DFT results

Within HSE12, C11b AlCr2 (space group I4/mmm, tetragonal) (uniaxial strain ε = -2% along [100]) is found to have a V/N of 12.0 Å³ per atom.
InN2Y (space group I-42d, tetragonal) was studied in MACE-MPA-0 (machine-learned potential), where its V/N equals 17.5 Å³ per atom.
BSe (space group Fmm2) was studied in PET-MAD-S 1.6+D3(BJ) (machine-learned potential), where its V/N equals 16.0 Å³ per atom.
Within HSE06, O8Sb2ScY (space group I-4m2, tetragonal) is found to have a V/N of 13.8 Å³ per atom.
In2Al2N3As (space group Cmm2) (at 3 GPa) was studied in HSE12, where its V/N equals 14.9 Å³ per atom.
Within HSE06, L12-ordered CoNi3 (+1.6% biaxial strain parallel to (001)) (remark: doubtful: the cells may be in different spin or electronic states, so their differences needn't come from the stated change) is found to have a V/N of 11.1 Å³ per atom.
RbTaF6 (rubidium hexafluorotantalate) (space group Fm-3m, cubic) was studied in PET-OMat-S (machine-learned potential), where its V/N equals 26.8 Å³ per atom.
NaCl-type tin monosulfide was studied in optB88-vdW, where its V/N equals 26.0 Å³ per atom. Experiment gives it a volume of 24.39 Å³/atom (diffraction).
Br6CdLi2Sn (space group R3, rhombohedral) was studied in AM05, where its V/N equals 27.7 Å³ per atom.
La2S3 (lanthanum sulfide) (space group C2/m, monoclinic) was studied in PBEsol, where its V/N equals 30.6 Å³ per atom. As measured, La2S3 (Pnma) has a volume of 25.78 Å³/atom (diffraction).
Within r²SCAN, Hf5S6Ti (space group P-62m, hexagonal) (+1% biaxial strain parallel to (0001)) is found to have a V/N of 17.0 Å³ per atom.
PtTi2S3Se3 (space group P3m1) was studied in rVV10, where its V/N equals 21.2 Å³ per atom.
Within r²SCAN, Cd3O4Zn (space group Pm, monoclinic) is found to have a V/N of 15.0 Å³ per atom.
Within PBEsol+D3(BJ), BeLiP (space group P4/nmm, tetragonal) (uniaxial strain ε = +0.75% along [001]) is found to have a V/N of 12.2 Å³ per atom. Measurements on unstrained BeLiP (P4/nmm) find a volume of 13.15 Å³/atom (diffraction).
Ru2CO (space group R3m) was studied in OFR2, where its V/N equals 10.6 Å³ per atom.
BiBrCa4ClP (space group P2/m, monoclinic) was studied in r2SCAN+D3(BJ)-ATM, where its V/N equals 28.8 Å³ per atom.
Within vdW-DF3-opt2, AuSb (space group I4/mmm) is found to have a V/N of 23.4 Å³ per atom.
La3OY (space group Pm-3m, cubic) was studied in sX-LDA, where its V/N equals 26.9 Å³ per atom.
Within r²SCAN, Ag2AsBaCaP (space group C2/m, monoclinic) is found to have a V/N of 24.1 Å³ per atom.
Within r²SCAN, Al3As5BIn (space group R3m, rhombohedral) is found to have a V/N of 22.2 Å³ per atom.
ZrTa3C4 (space group Cmmm) was studied in PBEsol, where its V/N equals 11.3 Å³ per atom.
Within CAM-B3LYP+SOC, AgBeGeLiS4 (space group I-4, tetragonal) is found to have a V/N of 19.2 Å³ per atom.
Within PET-OMat-S (machine-learned potential), AlInN2 (space group P-4m2, tetragonal) (uniaxial strain ε = +1% along [100]) is found to have a V/N of 13.2 Å³ per atom.
Within PET-OMat-S+D3(BJ) (machine-learned potential), Ge5C3 (space group I-42m) is found to have a V/N of 14.2 Å³ per atom.
Within LAK, Al5Ir4Rh (space group P4/mmm, tetragonal) is found to have a V/N of 13.5 Å³ per atom.
S3SiTl (space group P-31m, trigonal) (+1% biaxial strain parallel to (0001)) was studied in HSE06+D3(BJ), where its V/N equals 21.7 Å³ per atom.
Within HSEsol, Cd2HgSe3 (space group Cc, monoclinic) (-0.75% biaxial strain parallel to (001)) is found to have a V/N of 27.8 Å³ per atom.
AlAs3In3Sb (space group Pmm2, orthorhombic) was studied in PET-MAD-S 1.6 (machine-learned potential), where its V/N equals 28.3 Å³ per atom.
Within r²SCAN, Ta2Pd (space group P4/nmm) (at 2 GPa) is found to have a V/N of 16.8 Å³ per atom.
Within r²SCAN, CuGaHg2S3Se (space group P1, triclinic) is found to have a V/N of 22.8 Å³ per atom.
Within HSE06, AlGaNP (space group P3m1, trigonal) (uniaxial strain ε = +1.5% along [0001]) is found to have a V/N of 15.6 Å³ per atom.
Within SCAN+rVV10, S6SeSn4Te (space group Pm, monoclinic) is found to have a V/N of 24.9 Å³ per atom.